Calculated properties

Within HSE, the (0001) surface of Co3Ga2Al2 [R-3m] (12.8 Å film) is found to have a theoretical band gap of 0.00 eV. FeLa3C3 [Cmcm] was studied in BLYP, where its net magnetic moment equals 0.09 μB per atom. Within DFT-LDA, a 2D sheet of SnZrS2Se2 [C2/m] (3 layers thick) is found to have a cleavage energy of 0.25 J/m². The (110) surface of Fe5Co4 [I4/mmm] (5.9 Å film) was studied in GGA-PBEsol, where its density of states within about 0.2 eV of the Fermi level equals 0.896 states/eV per atom, its spin polarisation near the Fermi level equals -55.15 % and its largest spin moment on one atom equals 2.757 μB. Within EAM (force field), AgAl [C2/m] (remark: doubtful: it relaxed to a cell whose proportions differ from the given one's by over 8%) is found to have a volume of 16.7 Å³ per atom. When AgAl (R-3m) is measured, the volume is 17.18 Å³/atom (diffraction). BaZrNb2O8 [P-3m1] was studied in SCAN (remark: doubtful: it includes the strain energy of another functional's geometry), where its formation energy equals -3.24 eV per atom. Within r2SCAN+D3(BJ), Al2CS [I-42d] is found to have a mean electron effective mass of 0.32 electron masses. A nickel-for-copper substitution (site 1 of 3) in InCu5 [Cmmm] (on 1 of 30 sublattice sites) was studied in r²SCAN, where its lattice constant a equals 3.756 Å, its lattice constant b equals 10.88 Å, its lattice constant c equals 3.812 Å, its mean distance from the doped site to its 12 nearest neighbours equals 2.664 Å and its change in volume per atom equals -0.326 %. Hf2As [P4/nmm] was studied in DFT-LDA, where its volume equals 18.2 Å³ per atom. A (110) film of TaAu2Cu (about 8 Å thick, with Ag for the outermost Au) was studied in HSE, where its work function equals 4.09 eV. A zinc-for-copper substitution (site 1 of 2) in BiCu3Se4 [Pmn2_1] (on 1 of 12 sublattice sites) was studied in HSE, where its substitution energy equals -1.05 eV. HfSi2C3 [P3m1] was studied in SCAN (remark: doubtful: it includes the strain energy of another functional's geometry), where its formation energy equals -0.18 eV per atom.